Calculated properties

Within VASP (PBEsol) with Borisov's relation, polycrystalline Cu containing 0.14% Sn (grain size 100 nm, Σ5(100) twist boundaries) is found to have an activation energy of the metal in the covered boundary of 1.13 eV, a solute left in the grains of 0.069 at%, a segregation energy of -0.719 eV and a log10 of the lifetime in hours of 4.74. Within r2SCAN meta-GGA, LiMgRhSn (space group F-43m) is found to have a volume of 16 Å³ per atom. Within VASP (PBEsol), WSe2, doped with 10^20.5 cm⁻³ Nb, grown at 1100 °C with anion share 0.8 and 10^−1.5 bar of hydrogen, annealed at 475 °C is found to have a log10 of the holes per cm³ of 20.50, an acceptor level of 0.0789 eV, a log10 of the solubility per cm³ of 21.17 and a supersaturation of -0.451 eV. AgBa₂Pt (space group Fm3̄m) was studied in r2SCAN meta-GGA, where its net moment equals 0.0 μB per atom. CeP (space group Fm-3m) (no spin) was studied in r2SCAN+rVV10, where its computed band gap equals 0.0 eV. Within HSE06 hybrid DFT, Tl2Ge2SiO5 (space group C2) is found to have a volume of 20 Å³ per atom. F₈SbTl (space group P1̄) was studied in r2SCAN+rVV10, where its mean electron mass equals 0.76 electron masses. Within r2SCAN meta-GGA, Ba₃O₂₀PbPd₄Tb₈ (space group I4) (no spin) is found to have a volume of 14 Å³ per atom. an AuGdNi₄(111) slab (space group F4̄3m) was studied in RPBE, where its adsorption energy of N by RPBE equals -0.30 eV. When YH3 (P-3c1) is measured, the volume is 9.57 Å³/atom (diffraction). YH₃ (yttrium trihydride) (space group P6₃/mmc) was studied in r2SCAN+rVV10, where its volume equals 10 Å³ per atom. a CaHfPd₂Zr(001) slab (space group I4mm) was studied in r2SCAN meta-GGA, where its surface energy equals 0.9 J/m². ReSbO6 (space group R-3) (start: HSE06) was studied in G₀W₀@HSE06, where its least direct gap by G0W0 from HSE06 equals 3.76 eV and its excess of the least direct gap over the band gap by G0W0 from HSE06 equals 0.39 eV. Li₂MgGeO₄ (lithium magnesium germanate) (space group Pmn2₁) (gap: HSE06, wavelength: 589, thickness: 500) was studied in r2SCAN meta-GGA, where its computed Kane energy of the transition across the least direct gap equals 2.69 eV. B₂CeIr₂ (space group I4/mmm) was studied in DFT-LDA, where its net moment equals 0.1 μB per atom. TiNF (titanium nitride fluoride) (space group Pmmn) was studied in r2SCAN+D4, where its energy of formation equals -2.5 eV per atom. LiHg2InTe4 (space group I-42m) was studied in mBJ, where its computed excess of the least direct gap over the band gap in mBJ equals 0.00 eV.